First-principles data

When monoclinic Ge1 O6 Si2 in C2 (ε_biax = +0.8% in the (001) plane) is calculated with PBEsol, the electron effective mass is 0.53 m_e.

When Ti3Co3GeSi2 in P-6 (+1.2% uniaxial strain along [1-100]) is calculated with PBEsol, the calculated band gap is 0.00 eV.

We ran PBE+D3(BJ) on rhombohedral In1 Sb1 Se2 Te1 in R3m (ε_biax = +1% in the (0001) plane) (remark: without LO-TO splitting) and found that its highest zone-center phonon is 181 cm-1.

When YSc2N3 in P-3m1 is calculated with r²SCAN, the elastic constant C13 is 89.94 GPa, the elastic constant C33 is 410.9 GPa, the elastic constant C44 is 145.5 GPa, the Poisson's ratio (Hill average) is 0.198, the longitudinal speed of sound in a polycrystal is 8.928 km/s and the transverse speed of sound in a polycrystal is 5.480 km/s.

We ran rSCAN on NiFe in C2/m (+3% uniaxial strain along [010]) and found that its magnetic moment is 1.79 μB/atom. Experiment gives unstrained Fe0.5Ni0.5 (alloy, Fm-3m) a saturation moment per atom of 1.56 μB (single crystal, 300 K, disordered, volume magnetization).

When monoclinic Co2 Ge1 Ni2 Si3 in Pm is calculated with SevenNet-l3i5 (machine-learned potential) (remark: doubtful: it relaxed to a cell whose proportions differ from the given one's by over 8%), the volume is 12.3 Å³/atom.

When trigonal Cd4 S1 Se2 Te1 in P3m1 (ε_biax = +0.5% in the (0001) plane) is calculated with HSE06, the calculated smallest direct gap is 0.656 eV.

When famatinite-type Ga3AlAs4 (ε_biax = +1% in the (100) plane) is calculated with r²SCAN, the calculated band gap is 1.18 eV. When Ga0.75Al0.25As (alloy, F-43m) is measured, the band gap is 1.81 eV (film, 300 K, direct, reflectivity).

When orthorhombic Ni1 Pt1 Sr1 in Imma is calculated with PBE, the formation energy is -0.44 eV/atom.

When PbAu2Se4 in I41/a is calculated with MACE-MPA-0 (machine-learned potential), the bulk modulus is 38 GPa.

We ran BLYP on TaNbCo4 in R-3m (spins alternating (11-20) planes) (remark: doubtful: it includes the strain energy of another functional's geometry) and found that its energy relative to the ferromagnetic start is -0.02 meV per Co atom.

We ran PET-MAD-S 1.6 (machine-learned potential) on Bi2SbTe3 in P3m1 (remark: doubtful: it includes the strain energy of another functional's geometry) and found that its formation energy is -0.19 eV/atom.

We ran PBE on tetragonal Al2 Ga3 P5 in I-4m2 and found that its hole mass (harmonic mean over directions) is 0.260 m_e.

When orthorhombic In1 P1 Pd2 in Pmn21 is calculated with PET-OMAD-S (machine-learned potential), the shear modulus (Hill average) is 39.35 GPa, the Young's modulus (Hill average) is 107.3 GPa, the Poisson's ratio (Hill average) is 0.363, the longitudinal speed of sound in a polycrystal is 4.488 km/s, the transverse speed of sound in a polycrystal is 2.083 km/s and the elastic Debye temperature is 274.8 K.

We ran optB88-vdW on marcasite-type osmium diantimonide (uniaxial strain ε = +2% along [100]) and found that its calculated band gap is 0.33 eV. In experiments on unstrained OsSb2 (Pnnm), the band gap is 0.2 eV.

When tetragonal La2 Mg1 O6 Ti1 in P4/mmm is calculated with HSE06, the calculated band gap is 3.37 eV.

We ran MACE-MPA-0 (machine-learned potential) on SrEuCuO4 in I4mm and found that its volume is 13.1 Å³/atom.

When Pd2Ni2SiGe3 in Pm is calculated with PBEsol, the density of states within about 0.2 eV of the Fermi level is 0.306 states/eV per atom.

We ran AM05 on tetragonal O5 Ta1 V1 in I4mm and found that its volume is 17.1 Å³/atom. In experiments on O5 Ta1 V1 (Pnma), the volume is 16.19 Å³/atom (diffraction).

When orthorhombic C4 Sc1 Ti3 in Cmmm (+3% biaxial strain in (010), no Poisson relaxation) is calculated with PBEsol, the mean distance to the nearest neighbour is 2.172 Å, the shortest distance from Sc to its first shell of neighbours is 2.231 Å and the longest distance from Sc to its first shell of neighbours is 2.305 Å.

We ran PBEsol on orthorhombic Ga2 In1 P3 in Imm2 (ε_biax = -1% in the (001) plane) and found that its volume is 21.5 Å³/atom.

We ran rVV10 on orthorhombic Au2 Cu1 Pd3 Sn2 in Pmm2 and found that its density of states within about 0.2 eV of the Fermi level is 0.374 states/eV per atom.

We ran HSE03 on trigonal Al1 P2 Sc1 in P3m1 and found that its calculated band gap is 2.31 eV.

We ran r²SCAN on tetragonal Au2 Hf1 in I4/mmm (under an applied pressure of 8 GPa) and found that its volume is 17.5 Å³/atom.